DFT results

formula, space group, system, method, calculated smallest direct gap [eV], measured
ZnSiN₂ (11-20), #156, 7.6 Å film, PW91, 1.068, -
YNbO₄ (001), #13, 10.5 Å film, PBE0@PBE, 6.336, bulk YNbO4 (C2/c): optical gap = 4.3 eV (luminescence excitation spectrum)
WMoS₃Te, #31, "2D sheet, 1 layer", vdW-DF2, 1.708, -
β-InSe, P63/mmc, "sheet, 2 layers", PBE+D3(BJ), 1.098, "InSe (P63/mmc): band gap = 1.34 eV (as the energy of the lowest free exciton, at 17 K, by optical absorption, on a single crystal)"
SrPbHf₂O₆, #121, -, GGA-PBEsol, 3.443, -
CaC₂-I (110), -, 13.5 Å film, HSE06@PBE, 2.977, -
BaS₂ (100), #65, 8.6 Å film, HSE06@PBE, 1.944, -
cinnabar HgTe (10-10), -, 6.5 Å film, PBE+D3(BJ), 0.704, "bulk HgTe (F-43m): band gap = 0 eV (a semimetal, at an unstated temperature)"
chalcopyrite CdGeP₂ (110), -, 10.1 Å film, revPBE, 1.143, bulk CdGeP2 (I-42d): band gap = 1.8 eV
HfO₂ (100), #137, 7.1 Å film, rev-vdW-DF2, 3.827, bulk HfO2 (phase not stated): smallest direct gap = 5.9 eV
Zn₂NCl, #33, -, GGA-PBEsol, 2.102, band gap = 3.21 eV
tetradymite (Bi₂Te₂S), #166, "2D sheet, 1 layer", HSEsol, 1.688, "bulk Bi2Te2S (R-3m): band gap = 0.22 eV (polycrystal, from the Seebeck coefficient against temperature)"